Computed values

At the PET-MAD-S 1.6 (machine-learned potential) level, HfZrTi$_{2}$N$_{2}$ in P2$_{1}$ ((2,2) superlattice) shows a formation energy per atom of -1.40 eV atom⁻¹.
At the PBE+D3(BJ) level, ordered Al0.25In0.25Ga0.5Sb0.25As0.75 in R3m (superlattice with 2/2 periodicity) (remark: doubtful: it includes the strain energy of another functional's geometry) shows a formation energy per atom of -0.18 eV atom⁻¹.
At the MACE-MPA-0 (machine-learned potential) level, a free-standing 2D crystal of NbSSe (remark: doubtful: it includes the strain energy of another functional's geometry) shows a formation energy per atom of -0.94 eV atom⁻¹.
According to PET-OMat-S (machine-learned potential), TiW$_{2}$ in Fmmm has a formation energy per atom of -0.03 eV atom⁻¹.
According to GGA-PBE, Cs$_{2}$AgAuO$_{2}$ in Amm2 ((2,2) superlattice) has a formation energy per atom of -0.79 eV atom⁻¹.
According to rSCAN, C15 YNi$_{2}$ (remark: doubtful: it includes the strain energy of another functional's geometry) has a formation energy per atom of -0.38 eV atom⁻¹.
According to GGA-PBEsol, sodium niobate in Amm2 has a formation energy per atom of -2.57 eV atom⁻¹. Experimentally, NaNbO3 (Pbcm) has a formation enthalpy of -2.7277 eV/atom (298 K).
At the MACE-MPA-0 (machine-learned potential) level, Ni$_{2}$Pt$_{2}$GeSi$_{3}$ in Pm ((1,1) superlattice) shows a formation energy per atom of -0.54 eV atom⁻¹.
At the DFT-LDA level, Hf2PtGa in Pmmm (remark: doubtful: it includes the strain energy of another functional's geometry) shows a formation energy per atom of -0.68 eV atom⁻¹.
At the r²SCAN level, cubic potassium tantalate (remark: doubtful: it includes the strain energy of another functional's geometry) shows a formation energy per atom of -2.95 eV atom⁻¹. Measurements on KTaO3 (Pm-3m) find a formation enthalpy of -1408 kJ/mol (perovskite, powder, calorimetry).
At the r²SCAN level, BaSrPt$_{2}$Al$_{2}$ in Pmm2 ((2,2) superlattice) (remark: doubtful: it includes the strain energy of another functional's geometry) shows a formation energy per atom of -0.83 eV atom⁻¹.
At the PET-OMAD-S (machine-learned potential) level, YAlSi in Cmcm shows a formation energy per atom of -0.68 eV atom⁻¹.
According to r²SCAN, MnFeNi in I4mm (remark: doubtful: it includes the strain energy of another functional's geometry) has a formation energy per atom of 0.19 eV atom⁻¹.
At the SevenNet-0 (machine-learned potential) level, ordered Ba$_{0.5}$Sr$_{0.5}$O$_{2}$ in Pmmn ((2,2) superlattice) shows a formation energy per atom of -1.91 eV atom⁻¹.
At the MACE-MPA-0 (machine-learned potential) level, Pb$_{2}$BiTaO$_{6}$ in Amm2 shows a formation energy per atom of -1.86 eV atom⁻¹.
At the vdW-DF-cx level, zirconium tetrachloride in P2/c (remark: doubtful: it includes the strain energy of another functional's geometry) shows a formation energy per atom of -1.97 eV atom⁻¹. Experimentally, it has a formation enthalpy of -230 kcal/mol (298 K).
According to r²SCAN, zinc-blende Si$_{0.5}$Ge$_{0.5}$ (remark: doubtful: it includes the strain energy of another functional's geometry) has a formation energy per atom of 0.03 eV atom⁻¹.
According to r²SCAN, NaMgAs in P4/nmm (remark: doubtful: it includes the strain energy of another functional's geometry) has a formation energy per atom of -0.80 eV atom⁻¹.
At the r²SCAN level, NbW2CrAs2 in P4mm (remark: doubtful: it includes the strain energy of another functional's geometry) shows a formation energy per atom of -0.02 eV atom⁻¹.
At the PBEsol+D3(BJ) level, Li2CuHgSb2 in P3m1 (4 + 4 superlattice) (remark: doubtful: it includes the strain energy of another functional's geometry) shows a formation energy per atom of -0.28 eV atom⁻¹.
At the PW91 level, Ti4P2IBr in P-6m2 (1 + 1 superlattice) (remark: doubtful: it includes the strain energy of another functional's geometry) shows a formation energy per atom of -0.76 eV atom⁻¹.
At the GGA-PBE level, Ga$_{3}$PAs$_{2}$ in I$\bar{4}$m2 shows a formation energy per atom of -0.36 eV atom⁻¹.
At the GGA-PBE level, cubic antiperovskite Sr3GeO in Pm-3m (remark: doubtful: it includes the strain energy of another functional's geometry) shows a formation energy per atom of -1.37 eV atom⁻¹.
At the GGA-PBE level, Cd$_{2}$Zn$_{2}$SeTe$_{3}$ in Pmm2 shows a formation energy per atom of -0.49 eV atom⁻¹.